r2SCAN+rVV10 predicts that ordered BeTe0.5Se0.5 (I-42d, #122) has a BTE-calculated LTC along the a axis at 300 K using r2SCAN of 44.26 W/mK, a b-axis κl at T = 300 K obtained by solving the BTE with the r²SCAN functional of 44.26 W/mK, a lattice thermal conductivity along [001] at 300 K obtained by solving the BTE with r2SCAN force constants of 44.75 W/mK, a phonon mean free path at 50% cumulative lattice thermal conductivity at 300 K (BTE, r2SCAN) of 165.0 nm, a r2SCAN-BTE orientationally averaged lattice thermal conductivity at 300 K in the isotopically pure limit of 70.44 W/mK and a four-phonon contribution to the total scattering rate of heat-carrying phonons at 300 K (BTE, r2SCAN) of 6.0 %.

DFT (r2SCAN) predicts that H-LaBO3 (P21/m) has a BTE-calculated LTC along the a axis at 300 K using r2SCAN of 2.95 W/mK, a b-axis κl at T = 300 K obtained by solving the BTE with the r²SCAN functional of 2.53 W/mK, a lattice thermal conductivity along [001] at 300 K obtained by solving the BTE with r2SCAN force constants of 1.76 W/mK, a phonon mean free path at 50% cumulative lattice thermal conductivity at 300 K (BTE, r2SCAN) of 9.7 nm, a r2SCAN-BTE orientationally averaged lattice thermal conductivity at 300 K in the isotopically pure limit of 2.51 W/mK and a four-phonon contribution to the total scattering rate of heat-carrying phonons at 300 K (BTE, r2SCAN) of 18.4 %.

r2SCAN+rVV10 gives chalcopyrite cadmium silicon phosphide a BTE-calculated LTC along the a axis at 300 K using r2SCAN of 13.22 W/mK, a b-axis κl at T = 300 K obtained by solving the BTE with the r²SCAN functional of 13.22 W/mK, a lattice thermal conductivity along [001] at 300 K obtained by solving the BTE with r2SCAN force constants of 12.07 W/mK, a phonon mean free path at 50% cumulative lattice thermal conductivity at 300 K (BTE, r2SCAN) of 375.0 nm, a r2SCAN-BTE orientationally averaged lattice thermal conductivity at 300 K in the isotopically pure limit of 13.21 W/mK and a four-phonon contribution to the total scattering rate of heat-carrying phonons at 300 K (BTE, r2SCAN) of 11.0 %. Experimentally, CdSiP2 (I-42d) has a thermal conductivity of 13.6 W/(m K) (295 K) and a thermal conductivity of 13.6 W/(m K) (chalcopyrite, single crystal).

DFT (r2SCAN) predicts that ZrPtSn (F-43m) has a BTE-calculated LTC along the a axis at 300 K using r2SCAN of 16.51 W/mK, a b-axis κl at T = 300 K obtained by solving the BTE with the r²SCAN functional of 16.51 W/mK, a lattice thermal conductivity along [001] at 300 K obtained by solving the BTE with r2SCAN force constants of 16.51 W/mK, a phonon mean free path at 50% cumulative lattice thermal conductivity at 300 K (BTE, r2SCAN) of 61.8 nm, a r2SCAN-BTE orientationally averaged lattice thermal conductivity at 300 K in the isotopically pure limit of 17.39 W/mK and a r2SCAN four-phonon scattering fraction for heat-carrying modes at 300 K of 5.24 %.

DFT (r2SCAN) gives AsKO6Te (P312, #149) a BTE-calculated LTC along the a axis at 300 K using r2SCAN of 11.27 W/mK, a b-axis κl at T = 300 K obtained by solving the BTE with the r²SCAN functional of 11.27 W/mK, a lattice thermal conductivity along [001] at 300 K obtained by solving the BTE with r2SCAN force constants of 1.53 W/mK, a phonon mean free path at 50% cumulative lattice thermal conductivity at 300 K (BTE, r2SCAN) of 27.1 nm, a r2SCAN-BTE orientationally averaged lattice thermal conductivity at 300 K in the isotopically pure limit of 8.12 W/mK and a four-phonon contribution to the total scattering rate of heat-carrying phonons at 300 K (BTE, r2SCAN) of 11.3 %.

r2SCAN+rVV10 gives Ag2InAlSe4 (I-4) a BTE-calculated LTC along the a axis at 300 K using r2SCAN of 0.54 W/mK, a b-axis κl at T = 300 K obtained by solving the BTE with the r²SCAN functional of 0.54 W/mK, a lattice thermal conductivity along [001] at 300 K obtained by solving the BTE with r2SCAN force constants of 0.44 W/mK, a phonon mean free path at 50% cumulative lattice thermal conductivity at 300 K (BTE, r2SCAN) of 3.9 nm, a r2SCAN-BTE orientationally averaged lattice thermal conductivity at 300 K in the isotopically pure limit of 0.51 W/mK and a four-phonon contribution to the total scattering rate of heat-carrying phonons at 300 K (BTE, r2SCAN) of 38.1 %.

DFT (r2SCAN) predicts that Mg2ZnO3 (P-3m1) has a BTE-calculated LTC along the a axis at 300 K using r2SCAN of 14.30 W/mK, a b-axis κl at T = 300 K obtained by solving the BTE with the r²SCAN functional of 14.30 W/mK, a lattice thermal conductivity along [001] at 300 K obtained by solving the BTE with r2SCAN force constants of 8.80 W/mK, a phonon mean free path at 50% cumulative lattice thermal conductivity at 300 K (BTE, r2SCAN) of 12.7 nm, a r2SCAN-BTE orientationally averaged lattice thermal conductivity at 300 K in the isotopically pure limit of 12.93 W/mK and a four-phonon contribution to the total scattering rate of heat-carrying phonons at 300 K (BTE, r2SCAN) of 9.6 %.

DFT (r2SCAN) predicts that CsMgS3Sc (Cmcm, #63) has a BTE-calculated LTC along the a axis at 300 K using r2SCAN of 3.22 W/mK, a b-axis κl at T = 300 K obtained by solving the BTE with the r²SCAN functional of 0.92 W/mK, a lattice thermal conductivity along [001] at 300 K obtained by solving the BTE with r2SCAN force constants of 2.59 W/mK, a phonon mean free path at 50% cumulative lattice thermal conductivity at 300 K (BTE, r2SCAN) of 7.8 nm, a r2SCAN-BTE orientationally averaged lattice thermal conductivity at 300 K in the isotopically pure limit of 2.27 W/mK and a four-phonon contribution to the total scattering rate of heat-carrying phonons at 300 K (BTE, r2SCAN) of 14.5 %.

DFT (r2SCAN) predicts that stannite-type copper cobalt tin sulfide (remark: without scattering by spins) has a BTE-calculated LTC along the a axis at 300 K using r2SCAN of 10.52 W/mK, a b-axis κl at T = 300 K obtained by solving the BTE with the r²SCAN functional of 10.52 W/mK, a lattice thermal conductivity along [001] at 300 K obtained by solving the BTE with r2SCAN force constants of 9.61 W/mK, a r2SCAN-BTE orientationally averaged lattice thermal conductivity at 300 K in the isotopically pure limit of 10.35 W/mK and a LTC in the direction of easiest heat flow at 300 K from the phonon Boltzmann equation at the r2SCAN level of 10.52 W/mK. Experiment gives Cu2CoSnS4 (I-42m) a thermal conductivity of 4.2 W/(m K) (polycrystal, 97% dense, 298 K, laser flash with Dulong-Petit heat capacity).

r2SCAN+rVV10 gives ordered BeSe0.75S0.25 (P-4m2, #115) a BTE-calculated LTC along the a axis at 300 K using r2SCAN of 75.95 W/mK, a b-axis κl at T = 300 K obtained by solving the BTE with the r²SCAN functional of 75.95 W/mK, a lattice thermal conductivity along [001] at 300 K obtained by solving the BTE with r2SCAN force constants of 50.72 W/mK, a phonon mean free path at 50% cumulative lattice thermal conductivity at 300 K (BTE, r2SCAN) of 157.7 nm, a r2SCAN-BTE orientationally averaged lattice thermal conductivity at 300 K in the isotopically pure limit of 100.65 W/mK and a four-phonon contribution to the total scattering rate of heat-carrying phonons at 300 K (BTE, r2SCAN) of 4.9 %.

DFT (r2SCAN) predicts that MgAl2GeN4 (Pmn21) has a BTE-calculated LTC along the a axis at 300 K using r2SCAN of 90.51 W/mK, a b-axis κl at T = 300 K obtained by solving the BTE with the r²SCAN functional of 84.68 W/mK, a lattice thermal conductivity along [001] at 300 K obtained by solving the BTE with r2SCAN force constants of 90.40 W/mK, a phonon mean free path at 50% cumulative lattice thermal conductivity at 300 K (BTE, r2SCAN) of 345.7 nm, a r2SCAN-BTE orientationally averaged lattice thermal conductivity at 300 K in the isotopically pure limit of 97.26 W/mK and a four-phonon contribution to the total scattering rate of heat-carrying phonons at 300 K (BTE, r2SCAN) of 1.7 %.

DFT (r2SCAN) predicts that Zn5SeS4 (I-4m2) has a BTE-calculated LTC along the a axis at 300 K using r2SCAN of 19.69 W/mK, a b-axis κl at T = 300 K obtained by solving the BTE with the r²SCAN functional of 19.69 W/mK, a lattice thermal conductivity along [001] at 300 K obtained by solving the BTE with r2SCAN force constants of 14.83 W/mK, a phonon mean free path at 50% cumulative lattice thermal conductivity at 300 K (BTE, r2SCAN) of 240.1 nm, a r2SCAN-BTE orientationally averaged lattice thermal conductivity at 300 K in the isotopically pure limit of 18.98 W/mK and a four-phonon contribution to the total scattering rate of heat-carrying phonons at 300 K (BTE, r2SCAN) of 15.0 %.

DFT (r2SCAN) gives O4ThTi (I41/amd, #141) a BTE-calculated LTC along the a axis at 300 K using r2SCAN of 8.47 W/mK, a b-axis κl at T = 300 K obtained by solving the BTE with the r²SCAN functional of 8.47 W/mK, a lattice thermal conductivity along [001] at 300 K obtained by solving the BTE with r2SCAN force constants of 10.27 W/mK, a phonon mean free path at 50% cumulative lattice thermal conductivity at 300 K (BTE, r2SCAN) of 44.9 nm, a r2SCAN-BTE orientationally averaged lattice thermal conductivity at 300 K in the isotopically pure limit of 9.08 W/mK and a four-phonon contribution to the total scattering rate of heat-carrying phonons at 300 K (BTE, r2SCAN) of 5.0 %.

DFT (r2SCAN) gives K4O6Os (R-3c, #167) a BTE-calculated LTC along the a axis at 300 K using r2SCAN of 1.02 W/mK, a b-axis κl at T = 300 K obtained by solving the BTE with the r²SCAN functional of 1.02 W/mK, a lattice thermal conductivity along [001] at 300 K obtained by solving the BTE with r2SCAN force constants of 1.44 W/mK, a phonon mean free path at 50% cumulative lattice thermal conductivity at 300 K (BTE, r2SCAN) of 10.1 nm, a r2SCAN-BTE orientationally averaged lattice thermal conductivity at 300 K in the isotopically pure limit of 1.16 W/mK and a four-phonon contribution to the total scattering rate of heat-carrying phonons at 300 K (BTE, r2SCAN) of 12.8 %.

DFT (r2SCAN) predicts that monoclinic yttrium oxytungstate has a BTE-calculated LTC along the a axis at 300 K using r2SCAN of 4.38 W/mK, a b-axis κl at T = 300 K obtained by solving the BTE with the r²SCAN functional of 5.72 W/mK, a lattice thermal conductivity along [001] at 300 K obtained by solving the BTE with r2SCAN force constants of 4.19 W/mK, a phonon mean free path at 50% cumulative lattice thermal conductivity at 300 K (BTE, r2SCAN) of 41.2 nm, a r2SCAN-BTE orientationally averaged lattice thermal conductivity at 300 K in the isotopically pure limit of 4.75 W/mK and a four-phonon contribution to the total scattering rate of heat-carrying phonons at 300 K (BTE, r2SCAN) of 3.1 %.

DFT (r2SCAN) gives rock-salt GaN (Fm-3m) a BTE-calculated LTC along the a axis at 300 K using r2SCAN of 10.84 W/mK, a b-axis κl at T = 300 K obtained by solving the BTE with the r²SCAN functional of 10.84 W/mK, a lattice thermal conductivity along [001] at 300 K obtained by solving the BTE with r2SCAN force constants of 10.84 W/mK, a phonon mean free path at 50% cumulative lattice thermal conductivity at 300 K (BTE, r2SCAN) of 21.3 nm, a r2SCAN-BTE orientationally averaged lattice thermal conductivity at 300 K in the isotopically pure limit of 10.90 W/mK and a four-phonon contribution to the total scattering rate of heat-carrying phonons at 300 K (BTE, r2SCAN) of 10.6 %. Measurements on GaN (P63mc) find a thermal conductivity of 2 W/(cm K) (single crystal, 1e+18 carriers per cm³, in the basal plane, 298 K, n-type, laser flash) and a thermal conductivity of 200 W/(m K) (along c).